First-principles data

Compound	Symmetry	System	Theory	Remark	Energy of formation [eV/atom]	observed
ordered Ta0.5Nb0.5W	#12	C2/m-ordered, unlike-pair fraction 44%	PET-OMat-S (machine-learned potential)	-	-0.04	-
ordered Ta0.5Nb0.5Co3	#187	-	DFT-PBE	-	-0.21	-
Sr2NiP2O8	#12	-	PBE+U	-	-2.92	-
CuZnPb2O6	#146	-	DFT-r2SCAN	doubtful: it includes the strain energy of another functional's geometry	-1.07	-
Pb2CaTa3O9	#123	-	DFT-PBE	doubtful: it includes the strain energy of another functional's geometry	-2.36	-
MgO	-	sheet	DFT-PBE	-	-2.29	-
CaMgPI	R3m	-	DFT-PBE	-	-1.17	-
SnMo3Se2Te6	#8	-	SevenNet-l3i5 (machine-learned potential)	doubtful: it includes the strain energy of another functional's geometry	-0.22	-
ScGaAs2	#166	-	DFT-PBEsol	-	-0.54	-
Er2Fe6Co6P7	#174	-	DFT-PBE	-	-0.81	-
CoAg	#65	-	DFT-PBE	-	0.48	-
Cs2Te3	#36	-	DFT-PBEsol	-	-0.75	-
Sc4InAlN6	C2/m	-	DFT-PBE	-	-1.33	-
BaCr2Sb2O7	#5	-	PBE+U	-	-2.08	-
zinc-blende silicon carbide	-	-	LAK	doubtful: it includes the strain energy of another functional's geometry	-0.30	formation enthalpy = -65.3 kJ/mol (cubic, beta, 298.15 K)
ZrSiC2	#156	-	DFT-r2SCAN	doubtful: it includes the strain energy of another functional's geometry	-0.16	-
CuGaS2	P4/mmm	-	DFT-PBEsol	-	-0.39	-
wurtzstannite CZTS	-	-	DFT-r2SCAN	-	-0.58	Cu2ZnSnS4 (I-4): formation enthalpy = -467.6 kJ/mol
sinoite (disilicon dinitride oxide)	-	-	DFT (LDA)	-	-1.96	formation enthalpy = -887.5 kJ/mol (sinoite, 298.15 K)
TiMoN	#119	-	DFT-PBE	doubtful: it includes the strain energy of another functional's geometry	-0.81	-
Zr3Sn3N8	#146	-	PET-OMat-S (machine-learned potential)	-	-0.57	-
Ni3ZnO4	#223	-	DFT-r2SCAN	-	-1.10	-
NaZnAs	#129	-	PET-OMat-S (machine-learned potential)	-	-0.41	-
Sr2ZrTiO6	#38	-	PBE+rVV10L	doubtful: it includes the strain energy of another functional's geometry	-3.28	-
InVS2Se2	#187	-	optB88-vdW	doubtful: it includes the strain energy of another functional's geometry	-0.49	-
WVS2Te2	#187	-	rev-vdW-DF2	-	-0.55	-
ordered Ag2Sb0.75As0.25	#99	-	DFT-PBEsol	-	0.06	-
Hf3InN4	#221	-	DFT (LDA)	doubtful: it includes the strain energy of another functional's geometry	-1.70	-
Pd5NiGe3	#38	-	BLYP	doubtful: it includes the strain energy of another functional's geometry	-0.30	-
ZrSi3O8	#10	-	rSCAN	doubtful: it includes the strain energy of another functional's geometry	-2.98	-
Sn2BiTaO6	#225	-	DFT-PBE	-	-1.47	-
BaInP	#109	-	DFT-PBE	doubtful: it includes the strain energy of another functional's geometry	-0.60	-